DFT results

We ran hybrid DFT (HSE06) on RuCu$_{4}$Au$_{4}$ (space group I4/mmm, No. 139) and found that its calculated bandgap is 0.00 eV.
When the (100) facet of HfS (space group I4$_{1}$md, No. 109) (11.8-Å-thick slab) is calculated with DFT (r2SCAN), the calculated bandgap is 0.16 eV.
When CuAl2-type Ta2Ni (space group I4/mcm) is calculated with vdW-DF-cx, the average volume per atom is 15.3 Å³/atom. When it is measured, the volume is 15.69 Å³/atom (diffraction).
When the (110) surface of Ti2WRh (space group P4/mmm) (8.7 Å film) is calculated with HSE03 (remark: doubtful: it includes the strain energy of another functional's geometry), the specific surface energy is 2.73 J m⁻².
When the (100) facet of La$_{4}$RuIr (space group Cmmm, No. 65) (4.7-Å-thick slab) is calculated with hybrid DFT (HSE06) (remark: doubtful: it includes the strain energy of another functional's geometry), the specific surface energy is 0.80 J m⁻².
When V7W2Mo2 (space group C2/m) is calculated with PET-OMAD-S (machine-learned potential), the average volume per atom is 13.9 Å³/atom.
When Mn$_{3}$Pt (space group Pm$\bar{3}$m, No. 221) is calculated with PBEsol+DMFT, the maximum PM-phase persistent d-shell moment is 1.391 μ_B and the largest instantaneous d-electron local moment is 2.463 μ_B.
We ran HISS on the (100) facet of Pb$_{3}$Sn$_{2}$SeTe$_{4}$ (space group Imm2, No. 44) (8.9-Å-thick slab) and found that its calculated E$_{g}$ (direct) is 1.081 eV.
We ran r²SCAN-L on Nb substituting for Hf in HfZr2Ru3 (space group P4/mmm) (1 in 4) and found that its N(E) within ~0.4 eV of E$_{F}$ is 0.435 states/eV per atom.
When an As$_{In}$[0] center (next to 2 As and 2 Sb) in In$_{2}$Al$_{5}$AsSb$_{6}$ (space group Imm2, No. 44) (28-atom simulation cell, with respect to the elemental phases) is calculated with r²SCAN+D3(BJ) (remark: doubtful: it includes the strain energy of another functional's geometry), the formation energy E$_{f}$ is 1.80 eV.
We ran r²SCAN+rVV10 on the (001) facet of NiCu$_{8}$ (space group I4/mmm, No. 139) (3.6-Å-thick slab) and found that its N(E) within ~0.2 eV of E$_{F}$ is 0.452 states/eV per atom.
When a v$_{As}$[0] center (site 2 of 2) in In$_{5}$As$_{3}$S$_{3}$ (space group Pm, No. 6) (33-atom host supercell) is calculated with r²SCAN+rVV10, the calculated width of the largest electronic gap close to E$_{F}$ is 0.525 eV and the calculated occupied-unoccupied gap is 0.000 eV.
When Mg$_{4}$Pd$_{5}$Au (space group P4/mmm, No. 123) is calculated with SG4, the N(E) within ~0.2 eV of E$_{F}$ is 0.301 states/eV per atom.
We ran TPSS on BaMgIn$_{2}$Ga$_{2}$ (space group P$\bar{3}$m1, No. 164) (remark: doubtful: it includes the strain energy of another functional's geometry) and found that its enthalpy of mixing ΔH$_{mix}$ from the P6/mmm end members BaMgGa$_{4}$ and BaMgIn$_{4}$ is 21.23 meV per atom.
We ran DFT (r2SCAN) on a Li$_{C}$ center in SiC$_{2}$N$_{4}$ (space group Pn$\bar{3}$m, No. 224) (1 out of 16) and found that its unit-cell parameter a is 6.652 Å, its avg. dopant–NN distance (2 neighbors) is 1.884 Å and its volumetric strain based on volume per atom is 0.103 %.
We ran SOGGA on LaAu9Zn3 (space group P-1) and found that its N(E) within ~0.4 eV of E$_{F}$ is 0.352 states/eV per atom.
We ran HISS on the (010) facet of RbKC$_{2}$ (space group Pnma, No. 62) (8.6-Å-thick slab) and found that its E$_{vac}$ − E$_{VBM}$ is 4.77 eV.
When the (101) facet of HfTa$_{4}$Nb$_{5}$ (space group P4/mmm, No. 123) (6.4-Å-thick slab) is calculated with rev-vdW-DF2 (remark: doubtful: it includes the strain energy of another functional's geometry), the specific surface energy is 2.65 J m⁻².
We ran DFT (PBEsol) on a Hg$_{In}$ center (site 1 of 2) in YSc$_{3}$In$_{2}$N$_{6}$ (space group C2, No. 5) (25% Hg-doped) and found that its net spin magnetisation per cell is 0.991 μ_B and its largest on-site spin moment is 0.155 μ_B.
We ran DFT (r2SCAN) on the (100) facet of IrAsTe (space group P2$_{1}$/c, No. 14) (12.4-Å-thick slab) and found that its specific surface energy is 0.74 J m⁻².
When an In$_{V}$ center (10-fold site) in SrV$_{3}$O$_{7}$ (space group Pmmn, No. 59) (1 out of 12) is calculated with r²SCAN+rVV10, the substitution energy E$_{sub}$ is 4.00 eV.
We ran DFT (PBEsol) on a (100)-cut slab of Ba$_{2}$Cu$_{2}$O$_{3}$ (thickness ≈ 13 Å, indices referred to the ordered cell, Pb substituted for the outermost Ba) and found that its average nearest-neighbor distance is 1.964 Å, its thickness d from the bottommost to the topmost atom is 10.09 Å and its distance from a substituent to the closest unsubstituted atom of the slab is 2.359 Å.
When GaAl7Sb2As6 (space group Pmm2) is calculated with hybrid DFT (HSE06), the formation enthalpy is -0.50 eV per atom.
When the (10-10) surface of Hf4CN3 (space group P-3m1) (13.6 Å film) is calculated with r²SCAN+SOC, the N(E) within ~0.2 eV of E$_{F}$ is 0.259 states/eV per atom.
When a neutral Sb vacancy (site 1 of 2) in Al8PAs5Sb2 (space group Cm) (48-atom cell) is calculated with PBE0 (remark: doubtful: the run may have ended in a false, metastable or unconverged electronic or spin state), the calculated occupied-unoccupied gap is 0.000 eV, the net spin magnetisation per cell is 0.500 μ_B and the largest on-site spin moment is 0.076 μ_B.
We ran WC on a Mn$_{V}$ center (site 1 of 3) in TiTa$_{2}$V$_{3}$C$_{3}$ (space group P3m1, No. 156) (1 out of 12) (remark: doubtful: it includes the strain energy of another functional's geometry) and found that its substitution energy E$_{sub}$ is 0.64 eV.
When a sheet of TaNi2Te2 (space group Pnma) (2 layers) is calculated with r²SCAN+D3(BJ), the cleavage energy E$_{cl}$ is 0.51 J m⁻².
We ran DFT (PBEsol) on an Al$_{Zr}$[0] center (14-fold site) in Zr$_{6}$FeAl$_{2}$ (space group P$\bar{6}$2m, No. 189) (27-atom host supercell) and found that its greatest distance moved by any host atom is 0.044 Å.
When an As$_{Se}$ center (site 3 of 3) in a sheet of Pt$_{3}$TeS$_{2}$Se$_{3}$ (1 out of 9) is calculated with r²SCAN+SOC (remark: doubtful), the E$_{vac}$ − E$_{F}$ is 5.29 eV.
When a Fe$_{Pt}$ center in EuPt$_{2}$ (space group Fd$\bar{3}$m, No. 227) (1 out of 16) is calculated with hybrid DFT (HSE06), the spin polarization near the Fermi level is -0.52 %, the net spin magnetisation per cell is 60.98 μ_B and the largest on-site spin moment is 7.010 μ_B.
We ran SevenNet-0 (machine-learned potential) on GdAgSi (space group P$\bar{6}$2m, No. 189) and found that its average volume per atom is 20.7 Å³/atom.
We ran EAM (force field) on Pd$_{2}$PtCu$_{2}$ (space group Pm, No. 6) and found that its K$_{0}$ is 173 GPa.